Simulation summary

r2SCAN+rVV10 predicts that TlAuSnS3 (P21/m) has an average partial charge on thallium by Bader partitioning of 0.65 e, an average partial charge on gold by Bader partitioning of 0.08 e, an average partial charge on tin by Bader partitioning of 1.67 e and an average partial charge on sulfur by Bader partitioning of -0.80 e. r²SCAN gives Ca5NbN5 (Pbcm) a theoretical smallest direct gap of 2.02 eV. r2SCAN+U+rVV10 shifted to the HSE06 gap predicts that Cl<sub>8</sub>Na<sub>5</sub>V (Cmmm) has a refractive index at 589 nm for light polarized along a of 1.68, a RI at 589 nm (along b) of 1.63 and an index of refraction along c at a wavelength of 589 nm of 1.69. r2SCAN+U predicts that CuMgMn3O8 (C2/m) has an average partial charge on copper by Bader partitioning of 1.29 e, an average partial charge on magnesium by Bader partitioning of 1.77 e, an average partial charge on manganese by Bader partitioning of 1.98 e and an average partial charge on oxygen by Bader partitioning of -1.12 e. r²SCAN predicts that HfRhTiZr (Imm2) has a DOS(E<sub>F</sub>) of 0.77 per eV per atom. r²SCAN predicts that K<sub>4</sub>O<sub>12</sub>Pu<sub>3</sub>Zn (Im-3m) has a theoretical E<sub>g</sub>^SOC of 0.10 eV. r2SCAN shifted to the HSE06 gap+SOC predicts that double perovskite MgO<sub>6</sub>Sr<sub>2</sub>U has a refractive index (589 nm, 14° from c) of 1.97, a RI at 589 nm (along b) of 1.97 and a principal refractive index at 589 nm (22° from a) of 1.98. r²SCAN predicts that Ca<sub>11</sub>O<sub>24</sub>Re<sub>4</sub> (I4<sub>1</sub>) has an orbital-resolved DOS at E<sub>F</sub> for Ca 3d (eV⁻¹ per Ca atom) of 0.026, an orbital-resolved DOS at E<sub>F</sub> for Re 5d (eV⁻¹ per Re atom) of 0.65 and an orbital-resolved DOS at E<sub>F</sub> for O 2p (eV⁻¹ per O atom) of 0.075. r²SCAN predicts that AuCa<sub>2</sub>Pt<sub>2</sub> (C2/c) has an interband ε<sub>2</sub> at 3 eV of 11 and an interband ε<sub>2</sub> at 5 eV of 7.2. r²SCAN predicts that antimony-121 Mössbauer spectra of AsCo<sub>2</sub>Sb (Pmma) has a Sb IS vs. InSb of 1.33 mm/s, a nuclear quadrupole coupling constant of antimony of -5.37 mm/s, an EFG V<sub>zz</sub> (Sb) of 12.3 ×10²¹ V/m² and an asymmetry parameter of the electric field gradient at Sb of 0.13. r²SCAN gives Cs2TeO2F4 (C2/m) an EFG V<sub>zz</sub> (O) of 18.0 ×10²¹ V/m², an asymmetry parameter of the electric field gradient at O of 0.00, a magnitude of C<sub>Q</sub>(O) of 11.1 MHz, a highest nuclear quadrupole resonance frequency of oxygen of 3.34 MHz, an EFG V<sub>zz</sub> (F) of 14.2 ×10²¹ V/m² and an asymmetry parameter of the electric field gradient at F of 0.21. r²SCAN predicts that Ru<sub>5</sub>Sc<sub>6</sub>Sn (Immm) has a wavelength of the dip in reflectivity of 450 nm and a dip reflectance of 41 %. r2SCAN+SOC predicts that In<sub>2</sub>Te<sub>3</sub> (Imm2) has a spin-splitting energy ΔE (VB) of 7 meV, a valence-band spin-splitting strength α<sub>v</sub> of 0.42 eV Å, a conduction-band spin splitting Δ<sub>c</sub> of 10 meV and a k-linear conduction-band spin-splitting coefficient of 0.50 eV Å. r²SCAN predicts that Co<sub>2</sub>Ti<sub>5</sub> (C2/c) has a free-carrier plasma frequency of 1.55 eV, a square root of the mean-square Fermi velocity of 1.74 ×10⁵ m/s, a ρλ of 37.8 ×10⁻¹⁶ Ω m², a lowest Drude plasma frequency of 1.17 eV, a plasma frequency along the direction where it is highest of 1.84 eV and a product of resistivity and electron mean free path along the most favourable axis of 26.9 ×10⁻¹⁶ Ω m². r2SCAN+U predicts that CoLi<sub>2</sub>O<sub>4</sub>Sn (C2) has a volume of 10 Å³ per atom. HSE predicts that O<sub>12</sub>P<sub>3</sub>SnTi<sub>2</sub> (R-3c) has a magnitude of the largest Ti magnetic moment within atomic spheres of 0.37 μB. r²SCAN gives N<sub>5</sub>TiZr<sub>4</sub> (I4/m) an EFG V<sub>zz</sub> (Zr) of 1.31 ×10²¹ V/m², an asymmetry parameter of the electric field gradient at Zr of 0.16, a magnitude of C<sub>Q</sub>(Zr) of 5.59 MHz, a highest nuclear quadrupole resonance frequency of zirconium of 1.67 MHz, an EFG V<sub>zz</sub> (Ti) of 1.51 ×10²¹ V/m² and an asymmetry parameter of the electric field gradient at Ti of 0.00. r2SCAN+rVV10 shifted to the HSE06 gap predicts that Cl<sub>9</sub>Cs<sub>5</sub>Nb<sub>2</sub>S<sub>4</sub> (Immm) has a refractive index in the long-wavelength limit of 1.94, an optical dielectric constant of 3.76, a real part of the complex refractive index at 589 nm of 2.01, a long-wavelength refractive-index anisotropy of 0.099, a birefringence at 589 nm of 0.154 and a direct absorption onset at α = 1 μm⁻¹ of 3.39 eV. r2SCAN+rVV10 gives Cu<sub>2</sub>InSTe<sub>2</sub> (Cc) a volume of 25 Å³ per atom. r²SCAN gives Fe<sub>3</sub>IrSc<sub>2</sub> (P6<sub>3</sub>/mmc) a N(E<sub>F</sub>) including spin-orbit coupling of 0.54 per eV per atom and a cohesive energy with SOC of 5.14 eV/atom. r2SCAN+U shifted to the HSE06 gap predicts that GaMoO4 (I41md) has a theoretical absorption onset energy minus bandgap of 0.15 eV, a direct absorption onset at α = 10 μm⁻¹ of 3.50 eV, an α<sub>dir</sub>(589 nm) of 0.00 per μm and a photovoltaic efficiency limit of a 0.5 μm film from direct optical transitions of 11.8 %. r2SCAN+rVV10 gives AgPbPuCl6 (P42nm) a conduction-band effective mass parallel to the ab plane of 14 m₀. r²SCAN predicts that LiMnSnS4 (Imma) has an avg. Bader vol. (Li) of 3.7 Å3, an avg. Bader vol. (Mn) of 10.4 Å3, an avg. Bader vol. (Sn) of 14.4 Å3 and an avg. Bader vol. (S) of 28.2 Å3. r²SCAN predicts that Mo<sub>4</sub>Nb<sub>5</sub>Rh (P4/mmm) has an orbital-resolved DOS at E<sub>F</sub> for Nb 4d (eV⁻¹ per Nb atom) of 0.41, an orbital-resolved DOS at E<sub>F</sub> for Mo 4d (eV⁻¹ per Mo atom) of 0.55 and an orbital-resolved DOS at E<sub>F</sub> for Rh 4d (eV⁻¹ per Rh atom) of 0.60. Measurements on Tb (P63/mmc) find a shear modulus of 22.1 GPa (hcp), a Young's modulus of 57.47 GPa, a Poisson's ratio of 0.261 (polycrystal, 295 K), a density of 8.25 g/cm³ (hexagonal, 298 K) and a bulk modulus of 39.9 GPa. r²SCAN predicts that α-Tb has a shear modulus of 26.6 GPa, a Young's modulus (Y) of 65.5 GPa, a Poisson ratio of 0.23, a ρ of 8.08 g/cm³, an incompressibility K of 40.7 GPa and a universal anisotropic index of 0.02. r²SCAN predicts that Ag<sub>3</sub>Au<sub>2</sub>Zn<sub>3</sub> (Pmmm) has an average imaginary part of the interband relative permittivity (800–2500 nm) of 21. r²SCAN gives BaF<sub>5</sub>Y (P4/mmm) a DOS effective mass m<sub>d</sub>* of the conduction band of 0.72 m₀, a CB effective density of states at 300 K of 1.5e+19 cm⁻³, an energy of the next conduction band above the lowest one of 0.10 eV, an effective hole mass of 5.1 m₀, a m<sub>dh</sub>* of 8.1 m₀ and a 300 K effective density of valence-band states N<sub>V</sub> of 5.8e+20 cm⁻³. r2SCAN+rVV10 predicts that La<sub>2</sub>Na<sub>3</sub>Te<sub>6</sub>U (C2/m) has an average partial charge on sodium by Bader partitioning of 0.86 e, an average partial charge on lanthanum by Bader partitioning of 1.74 e, an average partial charge on uranium by Bader partitioning of 1.72 e and an average partial charge on tellurium by Bader partitioning of -1.30 e. r2SCAN+U+rVV10 predicts that F<sub>11</sub>OV<sub>3</sub> (P2<sub>1</sub>) has an EFG V<sub>zz</sub> (O) of -3.89 ×10²¹ V/m², an asymmetry parameter of the electric field gradient at O of 0.47, a magnitude of C<sub>Q</sub>(O) of 2.41 MHz and a highest nuclear quadrupole resonance frequency of oxygen of 0.695 MHz. r²SCAN gives Nb6AlSn (Pm-3) an average niobium spin moment with its induced spin polarisation included of 0.22 μB. r2SCAN+rVV10 gives Br<sub>2</sub>FY (Immm) a volume of 28 Å³ per atom. r²SCAN gives Ag<sub>2</sub>MnO<sub>6</sub>Pu (R-3) an effective mass of holes in the a–b plane of 4.1 m₀ and a hole effective mass along c of 3.4 m₀.